MgCo6GaC2 [Fm-3m], -3% uniaxial strain along [111] / BEEF-vdW / density of states within about 0.2 eV of the Fermi level: 0.652 states/eV per atom / spin polarisation near the Fermi level: -40.14 % / largest spin moment on one atom: 0.221 μB
chromium cobalt germanide Cr2CoGe [#216] / WC (remark: doubtful) / density of states within about 0.2 eV of the Fermi level: 0.968 states/eV per atom / mean Fermi velocity: 1.584 10⁵ m/s / spin polarisation near the Fermi level: 86.59 % / largest spin moment on one atom: 1.563 μB
AsCuOPd [#129], biaxial ε_∥ = +1.5%, (001) plane / DFT (PBEsol) / density of states within about 0.2 eV of the Fermi level: 0.529 states/eV per atom / energy relative to the unstrained cell: 4.095 meV/atom / mean in-plane stress, positive in tension: 3.026 GPa
intermetallic Hf2RhAu3 [#99] / DFT (r2SCAN) / density of states within about 0.2 eV of the Fermi level: 0.413 states/eV per atom
hafnium palladium arsenide HfPdAs [#189] / hybrid DFT (HSE06) / density of states within about 0.2 eV of the Fermi level: 0.487 states/eV per atom
intermetallic TiFeCoIn [#216] / AM05 / density of states within about 0.2 eV of the Fermi level: 0.307 states/eV per atom / mean Fermi velocity: 2.170 10⁵ m/s
intermetallic Fe8PtNi [#156] / DFT (PBEsol) / density of states within about 0.2 eV of the Fermi level: 1.217 states/eV per atom / spin polarisation near the Fermi level: -65.27 % / largest spin moment on one atom: 2.643 μB
intermetallic RuAg6Pd2 [#71] / DFT (PBEsol) (remark: doubtful) / density of states within about 0.2 eV of the Fermi level: 0.803 states/eV per atom / largest spin moment on one atom: 1.465 μB
Sc5CoGa4 [P4/mmm], -3% biaxial strain in the (001) plane / DFT (LDA) / density of states within about 0.2 eV of the Fermi level: 0.527 states/eV per atom / spin polarisation near the Fermi level: 2.07 % / largest spin moment on one atom: 0.471 μB
RhCu7 [Fm-3m] / DFT (r2SCAN) / density of states within about 0.2 eV of the Fermi level: 0.437 states/eV per atom
intermetallic Co3AgCu2 [#156] / mBEEF / density of states within about 0.2 eV of the Fermi level: 0.721 states/eV per atom / spin polarisation near the Fermi level: -61.68 % / largest spin moment on one atom: 1.890 μB
intermetallic TiAuNiGa [#216] / AM05 / density of states within about 0.2 eV of the Fermi level: 0.606 states/eV per atom / mean Fermi velocity: 3.915 10⁵ m/s
intermetallic PuRh3 [#221] / hybrid DFT (HSE06) (remark: doubtful: the cells may be in different spin or electronic states, so their differences needn't come from the stated change) / density of states within about 0.2 eV of the Fermi level: 1.648 states/eV per atom / mean Fermi velocity: 2.995 10⁵ m/s
intermetallic WRhCoCu [#216], using the NbRhCoCu cell parameters / r2SCAN-L / density of states within about 0.2 eV of the Fermi level: 0.627 states/eV per atom / mean Fermi velocity: 2.333 10⁵ m/s / spin polarisation near the Fermi level: 76.89 % / largest spin moment on one atom: 1.109 μB
intermetallic SrEuAu4Sn4 [#99] / LDA+U+SOC (remark: doubtful: the k-mesh, or the interpolation on it, may be too coarse) / density of states within about 0.2 eV of the Fermi level: 0.410 states/eV per atom
intermetallic Nb5Ir4Pd [#123], uniaxial strain ε = +2% along [001] / WC / density of states within about 0.2 eV of the Fermi level: 0.861 states/eV per atom
barium lutetium ruthenium oxide Ba2LuRuO6 [#123] / DFT (PBEsol) / density of states within about 0.2 eV of the Fermi level: 0.411 states/eV per atom / largest spin moment on one atom: 1.529 μB; vs experiment: Ba2LuRuO6 (Fm-3m): ordered moment 2.43 μB (for Ru, with the magnetic form factor of Zr⁺, at 5 K, by neutron diffraction, on a powder)
yttrium iron boride YFeB [#129], at p = 8 GPa / vdW-DF-cx / density of states within about 0.2 eV of the Fermi level: 0.973 states/eV per atom / spin polarisation near the Fermi level: -6.63 % / largest spin moment on one atom: 0.359 μB
intermetallic Ag2Co2PtAl5 [#12] / DFT (LDA) / density of states within about 0.2 eV of the Fermi level: 0.436 states/eV per atom
NaCl-type yttrium monoselenide, uniaxial strain ε = -1.6% along [001] / DFT (r2SCAN) / density of states within about 0.2 eV of the Fermi level: 0.479 states/eV per atom / mean Fermi velocity: 8.655 10⁵ m/s / energy relative to the unstrained cell: 3.810 meV/atom / uniaxial stress, positive in tension: -3.400 GPa
TiCoCu [I4mm], at 7.5 GPa / TM / density of states within about 0.2 eV of the Fermi level: 0.698 states/eV per atom / mean Fermi velocity: 2.270 10⁵ m/s / spin polarisation near the Fermi level: -42.08 % / largest spin moment on one atom: 0.809 μB
B19 TiPt [Pmma], +2% biaxial strain in the (100) plane / LAK / density of states within about 0.2 eV of the Fermi level: 0.875 states/eV per atom / mean Fermi velocity: 3.203 10⁵ m/s
L12-ordered Fe3Pt / v2-sregTM (remark: doubtful: the cells may differ in a second way, such as a distortion that only some of them made, so their differences needn't come from the stated change) / density of states within about 0.2 eV of the Fermi level: 1.087 states/eV per atom
chromium platinum palladium phosphide CrPt4PdP [#123] / hybrid DFT (HSE06) / density of states within about 0.2 eV of the Fermi level: 0.403 states/eV per atom / spin polarisation near the Fermi level: 68.50 % / largest spin moment on one atom: 3.461 μB
intermetallic Hf6RhPb2 [#189], uniaxial strain ε = -1% along [0001] / DFT (r2SCAN) / density of states within about 0.2 eV of the Fermi level: 0.683 states/eV per atom / uniaxial stress, positive in tension: -1.034 GPa
titanium vanadium molybdenum nitride TiVMo2N4 [#156], using the ZrVMo2N4 cell parameters / DFT (LDA) / density of states within about 0.2 eV of the Fermi level: 0.498 states/eV per atom
zirconium tungsten silicide Zr2WSi2 [#127], biaxial ε_∥ = +0.8%, (001) plane / DFT (PBEsol) / density of states within about 0.2 eV of the Fermi level: 0.332 states/eV per atom / energy relative to the unstrained cell: 2.226 meV/atom / mean in-plane stress, positive in tension: 2.798 GPa
intermetallic VFe2Pt2 [#12] / DFT (PBEsol) (remark: doubtful) / density of states within about 0.2 eV of the Fermi level: 1.020 states/eV per atom / spin polarisation near the Fermi level: -28.61 % / largest spin moment on one atom: 2.525 μB
intermetallic InAg2Sn4 [#12] / vdW-DF-cx / density of states within about 0.2 eV of the Fermi level: 0.475 states/eV per atom
intermetallic Rh2CuAl [#10] / DFT (PBEsol) / density of states within about 0.2 eV of the Fermi level: 0.607 states/eV per atom
barium strontium aluminum germanide BaSrAl4Ge4 [#65], [100], [001] shear strain component = +1.5% / DFT (r2SCAN) (remark: doubtful: it relaxed to a cell whose proportions differ from the given one's by over 8%) / density of states within about 0.2 eV of the Fermi level: 0.152 states/eV per atom / energy relative to the unstrained cell: 0.497 meV/atom / shear stress: 0.540 GPa
Ta3B4 [Immm], -1.5% uniaxial strain along [001] / DFT (r2SCAN) / density of states within about 0.2 eV of the Fermi level: 0.252 states/eV per atom / energy relative to the unstrained cell: 4.067 meV/atom / uniaxial stress, positive in tension: -8.300 GPa